| formula | symmetry | system | theory | remark | result | experimental value |
|---|---|---|---|---|---|---|
| V₄SnC₂Se | P6̄m2 | - | PBEsol+DMFT | - | theoretical energy band gap 0.00 eV | - |
| Mg₂Cd₄SeSTe₄ | C2 | - | rev-vdW-DF2 | - | CBM effective mass 0.07 m₀ | - |
| ordered HgSe₀.₈Te₀.₂ | R3m | uniaxial strain ∥ [0001]: +1.2% | DFT-r2SCAN | - | avg. transverse strain εT -0.371 % | - |
| KNa₂Au₃SbP | R3m | - | DFT-PBEsol | - | lowest zone-center optical phonon frequency (negative if imaginary) 40.75 cm⁻¹ | - |
| SbVO4 | I41/amd | - | DFT-PBEsol | doubtful | CBM effective mass 0.81 m₀ | - |
| cubic diamond (C) | - | uniaxial strain ∥ [111]: -2.4% | DFT (LDA) | - | total (electronic + ionic) dielectric constant 5.7 | unstrained C (Fd-3m): static permittivity = 5.7 (roughly) |
| K2NiF4-type Rb₂ZnF₄ | - | - | DFT-PBEsol | - | lowest zone-center optical phonon frequency (negative if imaginary) 75.13 cm⁻¹ | - |
| ordered TaSi₀.₅Ge₁.₅ | Cm | - | DFT-r2SCAN | - | DOS near EF (about ±0.2 eV) 0.258 states/eV per atom; direction-averaged Drude plasma frequency 5.711 eV; direction-averaged ρλ 13.78 10⁻¹⁶ Ω m² | - |
| Cd4SSe3 | R3m | -2% biaxial strain in the (0001) plane | DFT-PBEsol | - | theoretical energy band gap 0.47 eV | - |
| intermetallic Ru₂PtNi | Cmmm | - | DFT-r2SCAN | - | theoretical energy band gap 0.00 eV | - |
| ordered Mg₀.₅Zn₀.₅Te | R3m | - | MS0 | - | cell volume per atom 31.1 A^3/atom | - |
| ordered Sn₀.₂₅Si₀.₇₅ | Cmcm | - | DFT-PBEsol | - | isotropic aggregate VS 3.578 km/s; ΘD (elastic) 414.1 K | - |
| intermetallic Zr₂ReRh | P4/mmm | with the lattice vectors of Zr₂FeRh | MACE-MPA-0 (machine-learned potential) | without LO-TO splitting | highest optical phonon frequency at Γ 269 cm⁻¹ | - |
| ordered SnS₁.₇₅Se₀.₂₅ | R3m | at a pressure of 3 GPa | DFT-r2SCAN | - | cell volume per atom 22.7 A^3/atom | - |
| ordered CdS₀.₈Se₀.₂ | R3m | at a pressure of 8 GPa | DFT (LDA) | - | cell volume per atom 22.6 A^3/atom | - |
| Cs₂PbClI₅ | I4mm | - | DFT-PBEsol | - | DOS near EF (about ±0.4 eV) 0.568 states/eV per atom; largest normal-mode wavenumber at the simulation cell's Brillouin-zone center 212.3 cm⁻¹ | - |
| CsO3I | R3m | - | BLYP | - | theoretical Eg^dir 3.368 eV | band gap = 4.2 eV (powder) |
| BaZnTe₂O₇ | Ama2 | biaxially strained by -2% in the (001) plane | DFT-HSE06 | - | cell volume per atom 13.9 A^3/atom | unstrained BaZnTe2O7 (Ama2): volume = 14.12 Å³/atom (296 K, diffraction) |
| YGaN2 | P-4m2 | +1% uniaxial strain along [100] | DFT-PBEsol | - | E(ε) − E(0) 0.548 meV/atom; uniaxial stress (+ tensile, − compressive) 1.325 GPa | - |
| Ca₂MgTeO₆ | C2/m | - | DFT-PBEsol | without LO-TO splitting | highest optical phonon frequency at Γ 744 cm⁻¹ | - |
| intermetallic TiAuIn₂ | P4/mmm | - | DFT-PBEsol | - | cell volume per atom 18.7 A^3/atom | - |
| AgSn2 | Fm-3m | +1.6% biaxial strain in the (111) plane | DFT-r2SCAN | - | theoretical energy band gap 0.00 eV | - |
| yttrium tantalum antimonide (YTaSb) | P4/nmm | - | DFT-HSE06 | - | lowest zone-center optical phonon frequency (negative if imaginary) 94.35 cm⁻¹ | - |
| ordered Mg₀.₂₅Hg₀.₂₅Zn₀.₅Se | P4̄m2 | biaxially strained by -4.5% in the (001) plane, cell otherwise fixed | DFT-HSE06 | - | lowest zone-center optical phonon frequency (negative if imaginary) 20.37 cm⁻¹ | - |
| intermetallic LaIrPt | Imma | - | r2SCAN+rVV10 | - | DOS near EF (about ±0.2 eV) 0.631 states/eV per atom | - |
| ferroelectric LiTaO₃ | R3c | biaxially strained by +4.5% in the (0001) plane, cell otherwise fixed | DFT-r2SCAN | - | E(ε) − E(0) 33.41 meV/atom; average of the two in-plane principal stresses (tension taken as positive) 10.13 GPa | - |
| orthorhombic Ag₃Sn | - | uniaxial strain ∥ [010]: +1.5%, transverse dimensions constant | DFT-PBEsol | without LO-TO splitting | highest optical phonon frequency at Γ 158 cm⁻¹ | - |
| intermetallic AgLa₂ | P4/mmm | - | r2SCAN+D3(BJ) | - | cell volume per atom 29.9 A^3/atom | - |
| titanium silicide (TiSi) | P4/mmm | - | GAM | doubtful | DOS near EF (about ±0.2 eV) 0.505 states/eV per atom | - |
| RuMo3C2N2 | P-3m1 | - | DFT-r2SCAN | - | formation energy -0.21 eV/atom | - |
| CaGaGeH | P3m1 | - | DFT-r2SCAN | - | crystal density 4.353 g/cm^3; mean nearest-neighbour distance 2.077 Å; cell parameter a 4.114 Å; c lattice constant 4.774 Å; average first-shell bond length around the Ga site 1.721 Å | a = 4.151, c = 4.8 Å (diffraction) |
| intermetallic CaLaAuCu | P3m1 | - | optPBE-vdW | - | cell volume per atom 27.2 A^3/atom | - |